Benchmark for GeS2 (I-42d)

Volume. Calculations give 23.4 Å³/atom with WC, 24.81 Å³/atom with AM05, 22.86 Å³/atom with TM, 25.57 Å³/atom with PET-OMat-S (machine-learned potential), 25.08 Å³/atom with SevenNet-0 (machine-learned potential), 23.66 Å³/atom with rev-vdW-DF2, 23.36 Å³/atom with GGA-PBEsol, 23.98 Å³/atom with rSCAN, 25.43 Å³/atom with BEEF-vdW, 25.44 Å³/atom with GGA-PBE, 23.53 Å³/atom with TPSSh, 24.67 Å³/atom with HSE, 24.21 Å³/atom with r²SCAN and 24.09 Å³/atom with r²SCANh. Measurements give 22.88 Å³/atom (diffraction).

Lattice constant c. Calculations give 9.013 Å with HSE, 9.095 Å with GGA-PBE and 9.031 Å with r²SCAN. In the lab it is 9.143 Å (X-ray diffraction) and 9.14 Å (II).

Lattice constant a. Calculations give 5.786 Å with GGA-PBE, 5.732 Å with HSE and 5.66 Å with r²SCAN. Experiment gives 5.48 Å (II).